L10 FeNi by DFT (r2SCAN) -> total magnetic moment per atom 1.70 Bohr magnetons per atom; vs observed: FeNi (alloy, Fm-3m): saturation moment per atom 1.64 μB (magnetic induction)
BiSbSe2Te (No. 160), free-standing 2D crystal, number of layers: 1 by r2SCAN+D3(BJ) (remark: doubtful: it includes the strain energy of another functional's geometry) -> formation energy -0.21 eV/atom
(110) AgAl2Cu surface (No. 99), 7.9 Å slab by DFT-PBEsol -> E_vac − EF 4.40 eV
Ge2SeSn2Te3 (No. 8) by LAK -> direction-averaged hole mass mh (harmonic mean) 0.193 m_e
α-SnS (Pnma), (010) surface, 4.0 Å film by DFT-PBE -> specific surface energy 0.23 J m-2
(100) BaCdFSb surface (No. 129), 9.1 Å slab by DFT-PBEsol -> conduction band minimum below the vacuum level 2.37 eV
OTe2Y2 (No. 187) by SevenNet-0 (machine-learned potential) -> formation energy -1.95 eV/atom
(311) face-centered cubic Sn surface, 8.6 Å slab by DFT (LDA) (remark: doubtful: the cells may differ in a second way, such as a distortion that only some of them made, so their differences needn't come from the stated change) -> specific surface energy 0.51 J m-2; vs observed: Sn (I41/amd): mean surface energy 0.685 J/m² (in Sn vapour, wire stretching)
ordered AlP0.5Sb0.5 (No. 160) by HSE06@PBE -> calculated smallest direct gap 0.947 eV
Pb2FeTaO6 (Fm-3m) by MACE-MPA-0 (machine-learned potential) (remark: not the ground state) -> volume 13.3 Å³ per atom
(010) AlB3Ga2N6 surface (No. 8), 4.3 Å slab by SCAN -> calculated smallest direct gap 1.037 eV
C2SiW (No. 160) by DFT-PBEsol (remark: doubtful: it includes the strain energy of another functional's geometry) -> formation energy 0.29 eV/atom
IrAl3 (R-3m), (11-20) surface, 8.6 Å film by DFT (LDA) -> DOS within ~0.2 eV of EF 0.470 states/eV per atom
Sr2GaSbO6 (I4/m), (100) surface, 11.0 Å film by DFT (r2SCAN) -> conduction band minimum below the vacuum level 4.66 eV
(11-20) MnSb surface (No. 194), 6.0 Å slab by DFT-PBEsol -> specific surface energy 1.23 J m-2
CSi3 (No. 115), neutral Si vacancy (next to 2 C), supercell size: 32 atoms, chemical potential limit: Si-rich by PET-OMAD-S (machine-learned potential) -> ΔEf 0.95 eV